Computed values

[DFT (PBE)] tetragonal ZrNbCN (space group P4/mmm): atomic volume = 11.7 Å³ per atom
[PET-OMat-S (machine-learned potential)] CdMgW2O8 (space group P2): atomic volume = 12.4 Å³ per atom
[Stillinger-Weber (force field)] cubic ZnS, +1.5% biaxial strain in the (001) plane: atomic volume = 20.0 Å³ per atom [measured: unstrained ZnS (F-43m): volume = 19.84 Å³/atom (diffraction)]
[rev-vdW-DF2] trigonal MoSn₂S₃Se₃ (space group P3m1): atomic volume = 22.6 Å³ per atom
[DFT (PBEsol)] cuprite-type Ag₂O, at 2 GPa: atomic volume = 17.3 Å³ per atom [measured: Ag2O (Pn-3m) at ambient pressure: volume = 17.98 Å³/atom (diffraction)]
[DFT (PBE)] rhombohedral In₂GaAlO₆ (space group R3), +2.4% biaxial strain in the (0001) plane: atomic volume = 11.3 Å³ per atom
[MACE-MPA-0+D3(BJ) (machine-learned potential)] trigonal Ga₂TeSe (space group P3m1): atomic volume = 26.9 Å³ per atom
[PET-OMat-S (machine-learned potential)] hexagonal TaRu₂N₃ (space group P6̄m2): atomic volume = 10.6 Å³ per atom
[DFT (PBEsol)] orthorhombic SnGe₅ (space group Imm2), +1.6% biaxial strain in the (100) plane: atomic volume = 25.3 Å³ per atom
[DFT (PBEsol)] GaAlN2 (space group P3m1), +1% uniaxial strain along [0001]: atomic volume = 11.0 Å³ per atom
[r2SCAN meta-GGA] In2AlP2As (space group P3m1): atomic volume = 24.7 Å³ per atom
[DFT (PBEsol)] monoclinic Ta₂Nb₃N₅ (space group C2/m): atomic volume = 10.5 Å³ per atom
[PET-MAD-S 1.6 (machine-learned potential)] orthorhombic Cu₃Se₂ (space group Cmm2), -3.6% biaxial strain in the (001) plane: atomic volume = 16.9 Å³ per atom [measured: unstrained Cu3Se2 (P-421m): volume = 17.54 Å³/atom (diffraction)]
[DFT (PBE)] tetragonal Sr₂TiMnO₆ (space group P4/mmm), at 8 GPa (remark: not the ground state): atomic volume = 11.3 Å³ per atom
[DFT (PBEsol)] monoclinic TiIrPd₂Si₄ (space group Pm): atomic volume = 14.1 Å³ per atom
[PET-OMat-S (machine-learned potential)] Hf2ZrGeO8 (space group Pmm2): atomic volume = 11.2 Å³ per atom